First-principles data

HSE06 predicts that the monoclinic wolframite-type WCuO4(010) surface (slab thickness = 5.5 Å) (remark: not the ground state) has a largest spin moment on one atom of 0.786 μB.
r²SCAN gives the V_{H}^0 defect in NaH (Fm-3m) (hydrogen-rich, 54 atoms/cell) a formation energy of 1.32 eV.
PBEsol gives PtIr8 (I4/mmm) a volume of 14.2 Å³/atom.
optB88-vdW gives Ga9Cu2Sc3 (Immm) a density of states within about 0.4 eV of the Fermi level of 0.358 states/eV per atom.
rev-vdW-DF2 predicts that Bi2Se3 (C2/m) has a theoretical band gap of 0.18 eV. Experiment gives Bi2Se3 (tetradymite type, R-3m) a band gap of 0.28 eV.
PBEsol gives a neutral Al vacancy (next to 4 P) in Al8P6AsSb (Amm2) (32-atom cell, from the pure elements) a formation energy of 4.93 eV.
PBEsol gives the (11-20) surface of Ag2Cu4Al (R3m) (4.1 Å film) a surface energy of 1.44 J/m2.
HSE06 predicts that Pt2ZrMg3 (Pmc21) has a theoretical band gap of 0.00 eV.
SevenNet-l3i5 (machine-learned potential) gives SnCdRb2Cl6 (R-3) a volume of 31.4 Å³/atom.
PBEsol gives Al3Ni2V (P4/mmm) a density of states within about 0.4 eV of the Fermi level of 0.519 states/eV per atom.
PBEsol predicts that the V_{Al}^0 defect (site 2 of 4) in Al5Ga3As8 (Cm) (cell size N_atoms = 32) has a theoretical widest gap near the Fermi level of 0.711 eV and a theoretical gap between filled and empty levels of 0.000 eV.
PBEsol gives Ag3NbSe3Te (R3m) a volume of 28.7 Å³/atom.
r2SCAN+SOC gives Pd6Ge2Sb (P-62m) a density of states within about 0.2 eV of the Fermi level of 0.148 states/eV per atom.
r²SCAN predicts that NiMnYGe2 (I-4m2) has a lattice constant a of 4.026 Å, a lattice constant c of 10.44 Å, a density of 6.822 g/cm³, a mean distance to the nearest neighbour of 2.569 Å and a shortest distance between two atoms of 2.435 Å.
vdW-DF2 gives the Co_{Sn} defect in SnSb2Te4 (R-3m) (1-in-4 replacement) (remark: doubtful: the moment doesn't fit the electron count, so bands are partly filled on this k-mesh) a net spin moment of the cell of 2.304 μB and a largest spin moment on one atom of 1.681 μB.
HSE06 predicts that a (11-20)-oriented film of Bi2SnHg (≈9-Å-thick layer, film plane {110} in the underlying cubic frame) (remark: doubtful) has a density of states within about 0.2 eV of the Fermi level of 0.511 states/eV per atom.
HISS predicts that the Zn6CaSr5(100) surface (Cmmm) (slab thickness = 8.0 Å) has a work function of 2.78 eV.
PBEsol predicts that the V_{O}^0 defect in MnO2 (Fd-3m) (oxygen-rich, 24 atoms/cell) (remark: not the ground state) has a formation energy of 3.37 eV.
PBEsol predicts that Al2BaO4 (Ama2) has a volume of 14.7 Å³/atom. Experimentally, Al2BaO4 (P6322) has a volume of 14.88 Å³/atom (diffraction).
MACE-MPA-0 (machine-learned potential) gives Mn3Nb2Ge (P63/mmc) a shear modulus (Hill average) of 60.97 GPa, a Young's modulus (Hill average) of 162.6 GPa, an elastic constant C11 of 281.7 GPa, an elastic constant C12 of 150.1 GPa, an elastic constant C13 of 103.9 GPa and an elastic constant C33 of 216.1 GPa.
r2SCAN+SOC gives the Ag_{Nb} defect (site 3 of 3) in Nb7BaO9 (P4/mmm) (14.3% Ag substitution) a density of states within about 0.4 eV of the Fermi level of 0.263 states/eV per atom.
HSE06 predicts that the monoclinic V6C5(110) surface (C2/m) (slab thickness = 4.2 Å) has a theoretical band gap of 0.00 eV. Measurements on bulk V6C5 (phase not stated) find a band gap of 0 eV (metallic, no gap).
HSE06 gives the Pd_{Co} defect in L21 SnCo2Hf (1-in-16 replacement) (remark: doubtful: it includes the strain energy of another functional's geometry) a substitution energy of -1.06 eV.
LDA gives the In6P5As(100) surface (C2) (slab thickness = 18.8 Å) (remark: doubtful: it includes the strain energy of another functional's geometry) a surface energy of 0.77 J/m2.